Crystal & Space group & Case & experiment & Theory & Remark & Result \\
\hline
Si$_5$C$_3$ & #115 & at a pressure of 1.5 GPa & - & r2SCAN meta-GGA & - & crystallographic density D$_x$ 3.071 g/cm3; mean distance to the closest neighbouring atom 1.994 angstrom; shortest Si nearest-neighbour distance 1.830 angstrom; first-shell Si bond distance (max.) 2.652 angstrom; dilatation ΔV/V -10.65 % \\
MgPb$_3$Se$_4$ & #166 & -1.5% [1$\bar{1}$00] uniaxial strain & - & GGA-PBEsol & - & average volume per atom 26.3 Å³ per atom \\
Cd2MgSbBi & Cmc21 & - & - & GGA-PBEsol & without LO-TO splitting & ω$_{max}$(Γ) 183 cm⁻¹ \\
Fe$_{17}$La$_2$ & #166 & (0001) biaxial strain, ε = +2% & - & GGA-PBEsol & - & lattice parameter a 8.523 angstrom; cell parameter along the c axis 11.93 angstrom; crystallographic density D$_x$ 8.145 g/cm3; mean distance to the closest neighbouring atom 2.440 angstrom; shortest Fe nearest-neighbour distance 2.306 angstrom; first-shell Fe bond distance (max.) 2.664 angstrom \\
Sc$_2$BaS$_4$O$_{12}$ & #2 & in the BaSc$_2$Se$_4$O$_{12}$ lattice & - & mBEEF & doubtful & directionally averaged hole effective mass (harmonic mean) 2.308 m_e \\
Bi$_3$InAg$_2$ & #38 & - & - & r2SCAN meta-GGA & - & N(E) within ~0.2 eV of E$_F$ 0.392 states/eV per atom \\
C$_2$H$_6$Hg & #14 & at a pressure of 2 GPa & - & HSE06+D3 & - & computed minimum direct energy gap 5.094 eV; directionally averaged hole effective mass (harmonic mean) 1.619 m_e \\
hexagonal β-CuCNS & - & -0.8% [1$\bar{1}$00] uniaxial strain & unstrained CuCNS (Pbca): volume 16.53 Å³/atom (diffraction) & PET-OMat-S (machine-learned potential) & - & average volume per atom 17.5 Å³ per atom \\
Mg$_4$Rb$_2$Cs$_2$Sb$_3$As & #107 & - & - & HSE06 hybrid DFT & - & bulk modulus 19 GPa \\
AlCu$_3$Ni$_3$Rh & #160 & - & - & r2SCAN meta-GGA & - & average volume per atom 11.6 Å³ per atom \\
TiLa$_2$GeO$_7$ & #36 & - & - & r2SCAN meta-GGA & - & first-shell Ge bond distance (max.) 2.073 angstrom \\
Sr2Cu2O5 & Pbam & -1.2% uniaxial strain along [100] & - & HSE06 hybrid DFT & - & E$_{strain}$ 0.733 meV atom⁻¹; uniaxial stress (tension positive) -1.609 GPa \\
MoWTaN$_3$ & #146 & - & - & OFR2 & - & N(E) within ~0.4 eV of E$_F$ 0.428 states/eV per atom \\
AuAgCl6 & P312 & - & - & HSE06 hybrid DFT & - & lattice parameter a 6.248 angstrom; cell parameter along the c axis 5.897 angstrom; crystallographic density D$_x$ 4.310 g/cm3; mean distance to the closest neighbouring atom 2.386 angstrom; shortest Ag nearest-neighbour distance 2.728 angstrom; first-shell Ag bond distance (max.) 2.728 angstrom \\
AgKF$_2$ & #51 & - & - & r2SCAN meta-GGA & - & directionally averaged hole effective mass (harmonic mean) 2.239 m_e \\
SnAuPd$_2$ & #123 & - & - & optB88-vdW & - & lowest optical phonon frequency at Γ (imaginary shown as negative) 58.91 cm⁻¹ \\